Computed values

With PBE0, we obtain for MgSi2O5 [Pbcn] a volume of 11.1 Å³/atom.
With DFT-r2SCAN, we obtain for the molybdenum gallium aluminum boride Mo16Ga5Al7B16 [Cmm2, orthorhombic] a volume of 11.3 Å³/atom.
With r2SCAN+U, we obtain for the nickel molybdenum oxide Ni2MoO6 [Pbcn, orthorhombic] a volume of 9.8 Å³/atom.
Calculations on α-Hg3S2Cl2 with r2SCAN+rVV10 yield a volume of 25.6 Å³/atom. Experimentally, it has a volume of 25.52 Å³/atom (diffraction).
With DFT-r2SCAN, we obtain for the yttrium nickel phosphide YNi4P4 [P4/mmm, tetragonal] a volume of 14.7 Å³/atom.
With DFT-HSE06, we obtain for Zn2TeSe [I-42d, tetragonal] a volume of 25.9 Å³/atom.
With DFT-HSE06, we obtain for In15SbO24 [R3, rhombohedral] a volume of 13.2 Å³/atom.
Calculations on the zinc beryllium sulfide Zn2BeS3 [Cmc21, orthorhombic] with r2SCAN+rVV10 yield a volume of 17.5 Å³/atom.
Calculations on CaCo3 [Cmcm] with DFT-r2SCAN yield a volume of 16.4 Å³/atom.
With r2SCAN+rVV10, we obtain for MgIn2SnAs4 [I-42m] a volume of 27.7 Å³/atom.
With DFT-r2SCAN, we obtain for Be3CdPo4 [I-42m, tetragonal] a volume of 28.2 Å³/atom.
With DFT-r2SCAN, we obtain for LiVO(P2O7) [P21/c, monoclinic] a volume of 13.1 Å³/atom.
With DFT-HSE06, we obtain for KCa2Mo2O8(OH)·H2O [Cm, monoclinic] a volume of 14.4 Å³/atom.
With DFT-r2SCAN, we obtain for Y2Ge2SCl [P4/nmm, tetragonal] a volume of 21.0 Å³/atom.
With DFT-r2SCAN, we obtain for the barium yttrium oxide Ba3Y2O6 [Cmce, orthorhombic] a volume of 18.8 Å³/atom.
Calculations on BaW4N5 [P4/mmm] with r2SCAN+rVV10 yield a volume of 13.4 Å³/atom.
With DFT-r2SCAN, we obtain for CsNiCuP2 [I-4m2] a volume of 21.6 Å³/atom.
With DFT-r2SCAN, we obtain for PdPS [Pbcn] a volume of 18.7 Å³/atom.
Calculations on the tantalum vanadium oxide TaV2O6 [P1, triclinic] with r2SCAN+U yield a volume of 11.4 Å³/atom.
With DFT-r2SCAN, we obtain for the copper scandium titanium nitride CuScTi2N4 [P-3m1, trigonal] a volume of 11.0 Å³/atom.
Calculations on Rb2CaHfO4 [Pbcm] with r2SCAN+rVV10 yield a volume of 15.7 Å³/atom.
Calculations on intermetallic Pd5Tl [Pmm2, orthorhombic] with DFT-r2SCAN yield a volume of 16.0 Å³/atom.
Calculations on zinc-blende MnSe [F-43m] with r2SCAN+rVV10 yield a volume of 24.5 Å³/atom. When it is measured, the volume is 24.64 Å³/atom (diffraction).
With DFT-r2SCAN, we obtain for intermetallic Er4Lu3Pd4 [I4/mmm, tetragonal] a volume of 23.0 Å³/atom.